First-principles data

| Compound | Symmetry | System | Functional | Remark | Result | experiment |
|---|---|---|---|---|---|---|
| Sr3Co2O5Br2 | No. 139 | - | DFT-PBEsol | doubtful | net magnetic moment 0.32 μB per atom | - |
| HfGe2SiO8 | No. 47 | +0.5% uniaxial strain along [001] | DFT-PBEsol | - | longest distance from O to its first shell of neighbours 2.033 Å; mean transverse strain -0.042 % | - |
| AlB3N4 | No. 44 | at 4 GPa | PBE+D3 | - | mean electron effective mass 0.49 electron masses | - |
| ZrTeO4 | No. 65 | - | DFT-PBEsol | - | bulk modulus 180 GPa | - |
| half-Heusler zirconium nickel tin | No. 216 | - | DFT-PBEsol | - | lowest optical phonon at the zone centre (negative if imaginary) 198.8 cm⁻¹ | - |
| HfTiV2O8 | No. 35 | - | revPBE | - | density of states within about 0.4 eV of the Fermi level 0.352 states/eV per atom; spin polarisation near the Fermi level 96.60 %; largest spin moment on one atom 1.183 μB | - |
| Ca3Cd | No. 225 | - | DFT-PBE | - | lowest optical phonon at the zone centre (negative if imaginary) 57.38 cm⁻¹ | - |
| Ge2Si5C | No. 25 | +3.6% shear strain between [010] and [001] | GFN1-xTB (tight binding) | - | density of states within about 0.2 eV of the Fermi level 0.038 states/eV per atom; energy relative to the unstrained cell 4.678 meV/atom; shear stress 2.098 GPa | - |
| Mg2CaHgO4 | No. 160 | at 20 GPa | vdW-DF | - | calculated band gap 1.81 eV | - |
| GeScInSe4 | I-4m2 | +2% biaxial strain in the (001) plane | DFT-PBEsol | - | calculated band gap 0.00 eV | - |
| type-VIII clathrate silicon | - | at 1.5 GPa | GLLB-SC | - | mean electron effective mass 0.51 electron masses | Si (Fd-3m) at ambient pressure: electron mass = 0.26 mₑ (a conductivity mass) |
| AgGaOSe | No. 160 | - | DFT-PBE | - | density of states within about 0.2 eV of the Fermi level 0.231 states/eV per atom | - |
| SnReS2Se2 | No. 156 | -1% biaxial strain in the (0001) plane | DFT (LDA) | - | density of states within about 0.4 eV of the Fermi level 0.478 states/eV per atom | - |
| Ca2CoAg | No. 123 | +1% biaxial strain in the (001) plane | revPBE | - | volume 23.8 Å³ per atom | - |
| hafnium oxide | - | two-dimensional crystal, +2.4% biaxial strain in its plane | GLLB-SC | - | calculated smallest direct gap 8.114 eV | - |
| Nb3V3Sn2 | No. 155 | +0.8% biaxial strain in the (0001) plane | DFT (LDA) | - | lattice constant a 7.285 Å; lattice constant c 8.493 Å; density 8.537 g/cm³; mean distance to the nearest neighbour 2.604 Å; shortest distance from Nb to its first shell of neighbours 2.538 Å; longest distance from Nb to its first shell of neighbours 3.181 Å | - |